Calculated properties

Within PBEsol, Ge2Sn (space group P-3m1, trigonal) is found to have a DOS within ~0.2 eV of EF of 0.057 states/eV per atom.
CoNi4Si10 (space group Immm, orthorhombic) was studied in PET-OMat-S (machine-learned potential), where its incompressibility equals 144 GPa.
LiNi2SbO4 (space group P4/nmm) was studied in PBE+U, where its net spin moment equals 0.0 Bohr magnetons per atom.
Within Stillinger-Weber (force field), CdHg2Te3 (space group Imm2, orthorhombic) is found to have an incompressibility of 42 GPa.
Within PBE, ordered InGa0.5Al0.5O3 (space group R3, rhombohedral) (+1.2% uniaxial strain along [1-100]) is found to have a lattice parameter a of 5.306 Å, a c lattice constant of 13.76 Å, a calculated density of 6.324 g/cm³, an average distance from each atom to its closest neighbor of 1.976 Å, a minimum distance from Al to its nearest neighbors of 1.901 Å and a maximum first-shell bond length around aluminum of 2.042 Å.
Within SevenNet-0 (machine-learned potential), Sr2ZrRuO6 (space group I4/m) (+2.4% uniaxial strain along [100]) is found to have a volume of 14 Å³ per atom.
Within EAM (force field), Co6PtNi (space group P-6m2, hexagonal) (remark: without LO-TO splitting) is found to have a top zone-centre optical mode of 311 cm⁻¹.
In5BN6 (space group P31m) was studied in r2SCAN, where its hole effective mass (harmonic mean over directions) equals 0.183 m0.
rubidium oxide (space group R-3m, rhombohedral) (on the lattice of Cs2O) was studied in PBE, where its average distance from each atom to its closest neighbor equals 2.793 Å and its avg. NN distance at the Rb site (3 neighbors) equals 2.793 Å.
Within PBE, MoVC2 (space group Pmma, orthorhombic) (+0.5% biaxial strain in the (010) plane) is found to have a volume of 10 Å³ per atom.
BaSrCuO3 (space group Imm2, orthorhombic) (+2% biaxial strain in the (001) plane) was studied in PBE, where its volume equals 17 Å³ per atom.
Within PET-MAD-S 1.6+D3(BJ) (machine-learned potential), CuAlTe2 (space group P3m1) (+1% biaxial strain in the (0001) plane) is found to have an E_strain of 1.938 meV/atom and a mean biaxial stress (tension positive) of 1.122 GPa.
SnSiNSb (space group P3m1, trigonal) (at 6 GPa) was studied in LDA, where its DOS within ~0.2 eV of EF equals 0.214 states/eV per atom and its mean Fermi speed equals 5.404 10⁵ m/s.
Within SevenNet-l3i5 (machine-learned potential), chalcopyrite silver indium selenide (at 6 GPa) is found to have a volume of 26 Å³ per atom. Experimentally, AgInSe2 (I-42d) at ambient pressure has a volume of 27.27 Å³/atom (diffraction).
Within PBEsol, ordered Mg0.5Zn0.5O (space group Cm, monoclinic) is found to have a lattice parameter a of 16.88 Å, a b lattice parameter of 3.268 Å, a c lattice constant of 5.147 Å, a calculated density of 4.270 g/cm³, an average distance from each atom to its closest neighbor of 1.969 Å and a conventional-cell β of 90.01 deg.
trinickel boride (space group Pnma, orthorhombic) was studied in PBEsol, where its volume equals 9 Å³ per atom. When it is measured, the volume is 9.48 Å³/atom (293 K, diffraction).